When unstrained AlNi (Pm-3m) is measured, the volume is 11.96 Å³/atom (diffraction). AlNi intermetallic (R-3m) ((0001) in-plane biaxial strain of +1.5%) was studied in PBE, where its volume equals 12.9 Å³ per atom.
WMo3S6Se2 (Pm) was studied in GFN1-xTB (tight binding) (remark: doubtful: it relaxed to a cell whose proportions differ from the given one's by over 8%), where its volume equals 18.0 Å³ per atom.
Within vdW-DF-cx, CuFe2Co2Ni7 intermetallic (P-4m2) is found to have a formation energy of -0.02 eV per atom.
Within PBE, the aluminum gallium antimonide AlGaSb2 (P-4m2) is found to have a formation energy of -0.16 eV per atom.
Within PET-OMat-S (machine-learned potential), Cr2WMoN4 (P3m1) (-1.2% biaxial strain in the (0001) plane) is found to have an energy relative to the unstrained cell of 5.149 meV/atom and a mean in-plane stress, positive in tension of -7.721 GPa.
Measurements on Te (P3121) find a volume of 33.94 Å³/atom (diffraction). Te-I was studied in MS2, where its volume equals 32.7 Å³ per atom.
Within r²SCAN+D3(BJ), the tungsten tantalum rhenium sulfide W2TaReS8 (P-6m2) (uniaxial strain ∥ [11-20]: +2%) is found to have a density of states within about 0.4 eV of the Fermi level of 0.310 states/eV per atom, a spin polarisation near the Fermi level of 17.68 %, a largest spin moment on one atom of 0.439 μB, an energy relative to the unstrained cell of 3.744 meV/atom and a uniaxial stress, positive in tension of 3.287 GPa.
PbGeSSe (Pmc21) ((010) in-plane biaxial strain of -1%) was studied in GW (G₀W₀@PBE), where its calculated smallest direct gap equals 1.140 eV.
Sn3SiC4 (P-43m) was studied in r²SCAN, where its lattice constant a equals 4.870 Å, its density equals 6.214 g/cm³ and its mean distance to the nearest neighbour equals 2.022 Å.
Within PBE, the strontium tin titanium oxide Sr2SnTiO6 (Fm-3m) is found to have a hole mass (harmonic mean over directions) of 1.146 m_e.
the barium strontium zirconium oxide BaSrZr2O6 (P4/mmm) (pressure: 4 GPa) was studied in rigid-ion Morse (force field), where its volume equals 14.3 Å³ per atom.
the barium zirconium titanium oxide Ba2ZrTiO6 (P4/mmm) (pressure: 8 GPa) was studied in PET-OMAD-S (machine-learned potential), where its volume equals 13.0 Å³ per atom.
Within CHGNet 0.3.0+D3(BJ) (machine-learned potential), cubic ScF3 is found to have a lowest optical phonon at the zone centre (negative if imaginary) of 107.0 cm⁻¹.
AuAgHg2 intermetallic (Pmm2) was studied in r²SCAN, where its density of states at the Fermi level equals 0.316 states/eV per atom.
Within PBE, FeSb3 skutterudite (uniaxial strain ∥ [111]: -0.8%) is found to have a magnetic moment of 0.25 μB per atom.
Within PBE+U, the vanadium iridium oxide VIr2O6 (P42/mnm) is found to have a lattice constant a of 4.543 Å and a lattice constant c of 9.409 Å.
Within PET-OMat-S (machine-learned potential), FeRhPdNi intermetallic (Pmmm) (remark: without LO-TO splitting) is found to have a highest zone-center phonon of 231 cm⁻¹.
TaSi4C5 (P3m1) was studied in PBEsol, where its density equals 5.290 g/cm³, its mean distance to the nearest neighbour equals 1.912 Å, its lattice constant a equals 3.125 Å, its lattice constant c equals 13.11 Å and its mean distance from the Ta site to its 4 nearest neighbours equals 2.063 Å.
Within SevenNet-l3i5 (machine-learned potential), the barium silver antimonide Ba2AgSb (Fm-3m) ((001) in-plane biaxial strain of -1.5%) is found to have an energy relative to the unstrained cell of 2.543 meV/atom and a mean in-plane stress, positive in tension of -0.730 GPa.
Within LDA, LaAgO2 (R-3m) (+2% uniaxial strain along [0001]) is found to have a volume of 18.8 Å³ per atom.
Within HSE06, In2Ga2SSe3 (P3m1) (-3% equibiaxial strain in (0001), other strain components zero) is found to have a calculated smallest direct gap of 1.897 eV.
Fe2Co5Cu3 intermetallic (P3m1) was studied in EAM (force field) (remark: without LO-TO splitting), where its highest zone-center phonon equals 304 cm⁻¹.
Within PBE, In2Ag3Bi2 intermetallic (C2/m) (lattice parameters set to In2Ag3Sn2 values) is found to have a calculated band gap of 0.00 eV.
Within WC, the gallium aluminum nitride GaAlN2 (R-3m) (pressure: 12 GPa) is found to have a calculated smallest direct gap of 3.131 eV.
Sc3InN4 (C2/m) (+2% biaxial strain in the (001) plane) was studied in PBE, where its calculated band gap equals 0.96 eV.
Within optB88-vdW, SnCd3Se2Te2 (Pm) (lattice parameters set to SnGe3Se2Te2 values) is found to have a density of states within about 0.2 eV of the Fermi level of 0.240 states/eV per atom.
the sodium lithium scandium sulfide Na2LiSc3S6 (P2/m) (pressure: 5 GPa) was studied in PBE, where its volume equals 17.5 Å³ per atom.
the lanthanum copper indium oxide LaCu2InO4 (C2/m) ((001) in-plane biaxial strain of +1%) was studied in PBE, where its lowest optical phonon at the zone centre (negative if imaginary) equals 70.44 cm⁻¹.
In experiments on Mn3Ga (I4/mmm), the ordered moment is 3 μB (powder, for Mn, neutron diffraction). D022 Mn3Ga (I4/mmm) was studied in LDA, where its density of states within about 0.2 eV of the Fermi level equals 1.053 states/eV per atom, its mean Fermi velocity equals 2.443 10⁵ m/s, its spin polarisation near the Fermi level equals -41.19 % and its largest spin moment on one atom equals 2.253 μB.
Within PBEsol, Zr2PtNi (Amm2) (-1.5% biaxial strain in the (001) plane) is found to have a longest distance from Ni to its first shell of neighbours of 2.928 Å and a strain normal to the (001) plane of 1.480 %.
SnSi5C4Ge2 (P3m1) (uniaxial strain ∥ [1-100]: -1.2%) was studied in LDA, where its density of states within about 0.4 eV of the Fermi level equals 0.170 states/eV per atom.
Within r²SCAN, the scandium gallium nitride Sc5GaN6 (C2/m) is found to have a formation energy of -1.85 eV per atom.